First-principles data

1. AuAgSn8 [C222], -1.5% biaxial strain parallel to (001): PBEsol volume 24.6 Å³/atom
2. PbAl2ZrO6 [I-42m]: MACE-MPA-0+D3(BJ) (machine-learned potential) volume 10.6 Å³/atom
3. HfMg2 [Fd-3m]: MACE-MPA-0 (machine-learned potential) volume 21.5 Å³/atom
4. CoCu [P-6m2]: PBEsol volume 10.9 Å³/atom
5. ZrAgZnC2 [I-4m2]: MACE-MPA-0 (machine-learned potential) volume 19.2 Å³/atom
6. Ti3Ir3GeSi2 [P-6]: PW91 volume 15.0 Å³/atom
7. Sn3N4 [P31c]: PET-MAD-S 1.6+D3(BJ) (machine-learned potential) volume 16.8 Å³/atom
8. NbVS4 [P-6m2]: LDA volume 17.3 Å³/atom
9. Cu3Fe [Fm-3m]: AM05 volume 11.4 Å³/atom
10. TiWNa2S4 [P3m1], at 1 GPa: PBE volume 18.8 Å³/atom
11. AgAlPCl [R3m]: vdW-DF-cx volume 19.4 Å³/atom
12. Al3B3N5Sb [Amm2]: rev-vdW-DF2 volume 12.6 Å³/atom
13. Cr3SnO8 [C2/m], +0.75% biaxial strain parallel to (001): LDA volume 9.8 Å³/atom
14. ZrCrN2 [P4/mmm]: PBE volume 10.9 Å³/atom
15. ZnSiN2 [R3m], +1.5% biaxial strain parallel to (10-10): PBEsol volume 10.7 Å³/atom
16. Li2MgSi2O6 [R-3], at 6 GPa: rigid-ion Morse (force field) volume 8.9 Å³/atom
17. Si clathrate VIII: SCC-DFTB (tight binding) volume 22.4 Å³/atom [measured: Si (Fd-3m): volume 20.02 Å³/atom (298 K, diffraction)]
18. ZrVSe4 [Pc], +1.6% biaxial strain parallel to (001): LDA volume 21.0 Å³/atom
19. AgSbSe2 [P3m1]: PBE volume 31.0 Å³/atom
20. Mn3PO7 [R3m]: PBEsol volume 11.5 Å³/atom
21. hcp Mg [P63/mmc], -3.6% biaxial strain parallel to (11-20): MACE-MPA-0 (machine-learned potential) volume 22.1 Å³/atom [measured: unstrained Mg (P63/mmc): volume 23.79 Å³/atom (diffraction)]
22. In3As2Sb [P3m1]: PBEsol volume 30.3 Å³/atom
23. SiO2 [I41/amd], at 8 GPa: PET-OMAD-S+D3(BJ) (machine-learned potential) volume 8.2 Å³/atom [measured: SiO2 (P3221) at ambient pressure: volume 12.55 Å³/atom (diffraction)]
24. Y2HfGeO7 [Cm], at 5 GPa: PBE volume 12.3 Å³/atom